Calculated properties

TiSnS4 (titanium tin sulfide) (P-3m1, #164) | PBE+D3(BJ) (remark: doubtful: the gap is so narrow that the bands may be inverted) | average electron effective mass: 0.66 m0
InGaSn2O6 (indium gallium tin oxide) (R3, #146) | SevenNet-0 (machine-learned potential) (remark: without LO-TO splitting) | top zone-centre optical mode: 603 cm⁻¹
W2MoSi6 (tungsten molybdenum silicide) (C2/m, #12), +1% (010) biaxial strain | r2SCAN meta-GGA | V/N: 14 Å3/atom
simple cubic arsenic | GGA-PBEsol | V/N: 20 Å3/atom [measured: As (R-3m): volume 21.52 Å³/atom (299 K, diffraction)]
H4NF (P6_3mc, #186), -1% (0001) biaxial strain | r2SCAN meta-GGA (remark: without LO-TO splitting) | top zone-centre optical mode: 3199 cm⁻¹ [measured: unstrained H4NF (P63mc): highest zone-centre phonon 2876 cm⁻¹ (powder, Raman spectroscopy)]
BaSnO2 (barium tin oxide) (P4mm, #99) | r2SCAN meta-GGA | bulk modulus B: 49 GPa
Mn2CoNi (Pmmm), +1.2% biaxial strain in the (010) plane | GGA-PBE | V/N: 11 Å3/atom
In5AlAs4N2 (Pmm2, #25) | r2SCAN meta-GGA | ΔH_f: -0.2 eV/atom
wurtzite aluminium antimonide (P6_3mc, #186), -2.25% (10-10) biaxial strain, out-of-plane dimension fixed | GGA-PBEsol (remark: without LO-TO splitting) | top zone-centre optical mode: 339 cm⁻¹ [measured: unstrained AlSb (F-43m): highest zone-centre phonon 319 cm⁻¹ (infrared reststrahlen reflectivity)]
Zn3SeTe2 (I-4m2, #119), +2.4% axial strain in the [001] direction | GGA-PBEsol | average strain perpendicular to the loading direction: -0.839 %
CdHgSe2 (P3m1) | Stillinger-Weber (force field) | bulk modulus B: 53 GPa
LaTi2S4I (P4/mmm) | GGA-PBE | elastic constant C33: 69.50 GPa | elastic constant C44: 15.79 GPa